Simulation summary

- LiAgClBr (P4/mmm, no. 123), (100) in-plane biaxial strain of -1.2%: PBE+D3 (remark: without LO-TO splitting) highest zone-center phonon 167 cm⁻¹
- O3-NaCoO2 (R-3m): SevenNet-0 (machine-learned potential) (remark: without LO-TO splitting) highest zone-center phonon 450 cm⁻¹; vs lab value: highest zone-centre phonon = 586.4 cm⁻¹ (alpha, three-layer hexagonal cell, powder, 300 K, Raman)
- ordered Al₀.₂Sc₀.₈N (I4/m, no. 87): PBEsol (remark: without LO-TO splitting) highest zone-center phonon 593 cm⁻¹
- Sn2STe, sheet: PBE (remark: without LO-TO splitting) highest zone-center phonon 271 cm⁻¹
- Y₃In₅N₈ (yttrium indium nitride) (Cmm2, no. 35): PET-MAD-S 1.6+D3(BJ) (machine-learned potential) (remark: without LO-TO splitting) highest zone-center phonon 590 cm⁻¹
- Ag₂PdBr₄ (silver palladium bromide) (P4/mmm, no. 123): PBEsol (remark: without LO-TO splitting) highest zone-center phonon 272 cm⁻¹
- Rb₂TiCl₄Br₂ (Imm2, no. 44): PET-OMAD-S (machine-learned potential) (remark: without LO-TO splitting) highest zone-center phonon 331 cm⁻¹
- ordered Sn₀.₅Si₀.₅O₂ (Cmmm, no. 65), (001) in-plane biaxial strain of +3%: rigid-ion Morse (force field) (remark: without LO-TO splitting) highest zone-center phonon 878 cm⁻¹
- cuprite Cu₂O, ε_[001] = -0.75%, uniaxial: LDA+U (remark: without LO-TO splitting) highest zone-center phonon 685 cm⁻¹; vs lab value: unstrained Cu2O (cuprite, Pn-3m): highest zone-centre phonon = 605 cm⁻¹ (single crystal, infrared reflectance with Kramers-Kronig transformation)
- ZrPtS₄ (zirconium platinum sulfide) (P3̄m1, no. 164): MACE-MPA-0+D3(BJ) (machine-learned potential) (remark: without LO-TO splitting) highest zone-center phonon 331 cm⁻¹
- ordered Si₀.₇₅Sn₀.₂₅ (P4̄m2, no. 115), (001) in-plane biaxial strain of -1.6%: PBE (remark: without LO-TO splitting) highest zone-center phonon 457 cm⁻¹
- IrRhAl2 (P4/mmm), +2% biaxial strain in the (001) plane, other dimensions held: r2SCAN (remark: without LO-TO splitting) highest zone-center phonon 405 cm⁻¹